compound & space group & functional & remark & calculated VBM–CBM gap [eV] & lab value \\
\hline
chalcopyrite LiGaTe2 & I-42d & hybrid DFT (HSE06) & - & 2.53 & band gap 2.41 eV \\
Li$_{2}$GeN$_{2}$ & #14 & hybrid DFT (HSE06) & - & 4.20 & - \\
Ir$_{8}$Ni$_{3}$ & #12 & DFT (r2SCAN) & - & 0.00 & - \\
AlTiNbO6 & Pc & DFT (r2SCAN) & - & 2.63 & - \\
LiSn(PO4)(OH) & P-1 & hybrid DFT (HSE06) & - & 3.93 & - \\
Ir$_{3}$Fe$_{2}$ & #139 & DFT (r2SCAN) & - & 0.00 & - \\
Cd$_{2}$Mg$_{2}$TeSe$_{3}$ & #5 & hybrid DFT (HSE06) & - & 2.34 & - \\
CuP$_{2}$Se & #61 & hybrid DFT (HSE06) & - & 1.52 & - \\
lead fluorosilicate & #148 & DFT (r2SCAN) & - & 6.36 & - \\
AgGaO2 & Pna21 & hybrid DFT (HSE06) & - & 1.86 & band gap 2.18 eV (β, cristobalite structure) \\
Pb3V2O8 & R-3m & hybrid DFT (HSE06) & - & 4.29 & - \\
ScCuS$_{2}$ & #156 & r²SCAN+rVV10 & - & 1.05 & band gap 1.8 eV (optical absorption) \\
ordered Sr$_{0.75}$Ca$_{0.25}$O & #221 & hybrid DFT (HSE06) & - & 4.86 & - \\
Rb$_{3}$Te$_{2}$S & #189 & hybrid DFT (HSE06) & - & 1.18 & - \\
InAl2N3 & Cmc21 & hybrid DFT (HSE06) & - & 3.55 & - \\
Cs2ZnTe2 & Ibam, No. 72 & hybrid DFT (HSE06) & - & 3.03 & - \\
ZrNaRbS$_{3}$ & #15 & hybrid DFT (HSE06) & - & 2.89 & - \\
RbCrV2O7 & P2/c & hybrid DFT (HSE06) & - & 3.07 & - \\
ErFeF6 & Fm-3m & hybrid DFT (HSE06) & 4f levels left out & 5.31 & - \\
K3Ca2SbO6 & C2/m & hybrid DFT (HSE06) & - & 4.51 & - \\
Cu$_{3}$Zr$_{3}$O & #227 & DFT (r2SCAN) & - & 0.00 & - \\
tristrontium aluminate & #205 & hybrid DFT (HSE06) & - & 5.70 & band gap 6.3 eV \\
HI$_{3}$ & #2 & hybrid DFT (HSE06) & - & 1.73 & - \\
barium cobalt orthosilicate & #173 & HSE06+D3 & - & 4.53 & - \\
Ag2InAlSe4 & I-4 & hybrid DFT (HSE06) & - & 1.58 & - \\
monoclinic gallium(III) sulfide & - & hybrid DFT (HSE06) & - & 2.95 & band gap 3.05 eV (monoclinic, single crystal, 300 K, thermoreflectance) \\
ordered CdTe$_{0.8}$Se$_{0.2}$ & #156 & hybrid DFT (HSE06) & - & 1.17 & CdTe0.8Se0.2 (alloy, F-43m): band gap 1.43 eV (photoluminescence) \\
HfPS & #71 & hybrid DFT (HSE06) & - & 0.00 & - \\
Cu$_{2}$Te$_{3}$ & #12 & vdW-DF-cx & - & 0.00 & - \\
BaInF5 & C2/c & hybrid DFT (HSE06) & - & 6.73 & - \\
NiAl5 & I4/mcm & DFT (r2SCAN) & - & 0.00 & - \\
Ga$_{2}$MgTe$_{2}$S$_{2}$ & #166 & hybrid DFT (HSE06) & - & 2.20 & - \\